Computed values

trigonal C₆Mn₂N₆Ru [P3̄1m] was studied in PBEsol (remark: not the ground state), where its volume per atom equals 13.7 Å³ per atom.
Within r²SCANh+SOC, rhombohedral AsIn₄PSb₂ [R3m] (at 2 GPa) is found to have a volume per atom of 29.7 Å³ per atom.
Within SevenNet-0 (machine-learned potential), monoclinic AlGaInN₃ [Cm] ((010) in-plane biaxial strain of +1.6%) is found to have a volume per atom of 12.9 Å³ per atom.
Within MACE-MPA-0 (machine-learned potential), Nb3CoAl3Ga2 [P-62m] is found to have a volume per atom of 15.2 Å³ per atom.
AgBSe2 [Cc] (at 2 GPa) was studied in HSE06, where its volume per atom equals 21.8 Å³ per atom.
tetragonal BeTe₅Zn₄ [I4̄m2] was studied in PBEsol, where its volume per atom equals 26.7 Å³ per atom.
Co4CuAgAl2 [Cmmm] (+4.5% biaxial strain in the (001) plane) was studied in WC, where its volume per atom equals 12.8 Å³ per atom.
MnPtNi2 [P4/mmm] was studied in r²SCAN, where its volume per atom equals 12.5 Å³ per atom.
Within HSE06, tetragonal Pt₄Ti₃ [I4/mmm] is found to have a volume per atom of 15.8 Å³ per atom.
Within HSE06, cubic HfTa [Fd3̄m] is found to have a volume per atom of 20.0 Å³ per atom.
Within HSE06+D3(BJ), SbTeCl [C2/m] is found to have a volume per atom of 28.9 Å³ per atom.
Within r²SCAN, cubic CaO₃Zr is found to have a volume per atom of 13.9 Å³ per atom. Experimentally, CaO3Zr (Pm-3m) has a volume of 12.99 Å³/atom (diffraction).
rhombohedral BaCdO₂ [R3̄m] was studied in PBEsol, where its volume per atom equals 16.3 Å³ per atom. In the lab, BaCdO2 (Pnma) shows a volume of 16.86 Å³/atom (diffraction).
Within r²SCAN+D3(BJ), tetragonal AuPt₂Zn [I4̄m2] ((001) in-plane biaxial strain of -1%) is found to have a volume per atom of 15.1 Å³ per atom.
Within r²SCAN+rVV10, orthorhombic IrLa [Cmcm] is found to have a volume per atom of 23.6 Å³ per atom.
Within r²SCAN, Pd3NiSi2 [P-4m2] is found to have a volume per atom of 14.6 Å³ per atom.
cubic AgInPtSc [F4̄3m] was studied in LDA, where its volume per atom equals 17.2 Å³ per atom.
Within SCAN+rVV10, Ba2SiF8 [C2/m] is found to have a volume per atom of 16.1 Å³ per atom.
Sn7C3 [Imm2] was studied in HSE06, where its volume per atom equals 22.4 Å³ per atom.
Within PBEsol, LaCuAl [Imm2] is found to have a volume per atom of 20.8 Å³ per atom.
Within SevenNet-0 (machine-learned potential), hexagonal As₂Ca₃P [P6̄2m] (uniaxial [0001] strain of +1.5%) is found to have a volume per atom of 26.3 Å³ per atom.
tetragonal Ag₂RuSc₂ [I4/mmm] was studied in r²SCAN, where its volume per atom equals 17.7 Å³ per atom.
Within r²SCAN, NaSe [R3m] is found to have a volume per atom of 25.5 Å³ per atom.
hexagonal LaPtZn [P6₃/mmc] was studied in PBEsol, where its volume per atom equals 21.5 Å³ per atom.
Within PBEsol, tetragonal Al₅CoHf [P4/mmm] is found to have a volume per atom of 15.7 Å³ per atom.
Within r²SCAN+D3(BJ)+SOC, monoclinic GeLa₂PTe₂Y₂ [P2/m] is found to have a volume per atom of 29.0 Å³ per atom.
Within PBEsol, monoclinic GeNi₂Ru₂Si₃Sr₂ [C2] ((001) in-plane biaxial strain of +1.5%) is found to have a volume per atom of 17.5 Å³ per atom.
Within PET-OMAD-S+D3(BJ) (machine-learned potential), tetragonal CsNaSe [P4/nmm] is found to have a volume per atom of 30.5 Å³ per atom. When it is measured, the volume is 33.56 Å³/atom (diffraction).
rhombohedral AuF₆Na [R3̄] was studied in PBEsol, where its volume per atom equals 13.8 Å³ per atom.
Within HSE12s, orthorhombic CuGeLaZn₂ [Fmm2] is found to have a volume per atom of 19.4 Å³ per atom.
Within r²SCAN, Ca6SeTe5 [C2/m] is found to have a volume per atom of 31.4 Å³ per atom.
white tin (Sn) was studied in r²SCAN+rVV10, where its volume per atom equals 27.1 Å³ per atom. Experimentally, Sn (I41/amd) has a volume of 27.06 Å³/atom (298 K, diffraction).